Crystal; Space group; Method; Result; measured
rhombohedral Ir3Nb2Mg2; R-3m, no. 166; DFT (r2SCAN); "PDOS(EF) of niobium 4d orbitals per eV per atom of Nb 0.42; PDOS(EF) of iridium 5d orbitals per eV per atom of Ir 0.23"; -
NiRhIn2; P4/mmm; DFT (r2SCAN); "minimum Ni–In interatomic distance 2.75 Å; minimum Rh–In interatomic distance 2.75 Å"; -
trigonal MgYCsCl6; P312, no. 149; r2SCAN+rVV10; VB1–VB2 splitting 0.00 eV; -
orthorhombic Sr3Fe2CmO8; Amm2, no. 38; r2SCAN+U shifted to the HSE06 gap; "refractive index at 589 nm for light polarized along a 1.07; index of refraction for b-polarized light (589 nm) 1.04; RI at 589 nm (along c) 2.42"; -
monoclinic Pd6Zr5Hf; C2/m, no. 12; DFT (r2SCAN); "Hf 5d electron count per atom (filled states) 2.9; Hf 5d-band center vs. EF (occupied states) -3.00 eV; Zr 4d electron count per atom (filled states) 3.0; Zr 4d-band center vs. EF (occupied states) -2.11 eV; Pd 4d electron count per atom (filled states) 9.2; Pd 4d-band center vs. EF (occupied states) -3.81 eV"; -
trigonal CeAgNaCl6; P-31c, no. 163; r2SCAN+rVV10 shifted to the HSE06 gap; "static refractive index n(0) 1.95; high-frequency dielectric constant 3.80; refractive index n (λ = 589 nm) 2.37; double refraction at long wavelengths 0.120; optical anisotropy Δn (589 nm) 0.482; direct absorption onset at α = 1 μm⁻¹ 2.24 eV"; -
orthorhombic CuPt7Pd2Sb2; Cmmm, no. 65; DFT (r2SCAN); "Pd 4d electron count per atom (filled states) 9.3; Pd 4d-band center vs. EF (occupied states) -3.18 eV; Pt 5d electron count per atom (filled states) 9.0; Pt 5d-band center vs. EF (occupied states) -3.27 eV; Cu 3d electron count per atom (filled states) 9.7; Cu 3d-band center vs. EF (occupied states) -2.19 eV"; -
Zr2Co; I4/mcm; DFT (r2SCAN); "shear modulus G 28.2 GPa; tensile modulus 77.7 GPa; Poisson's ratio ν 0.38; density ρ 7.18 g/cm³; bulk modulus 107 GPa; universal anisotropy 3.0"; bulk modulus 100 GPa (tetragonal CuAl2-type, 303 K, high-pressure synchrotron XRD)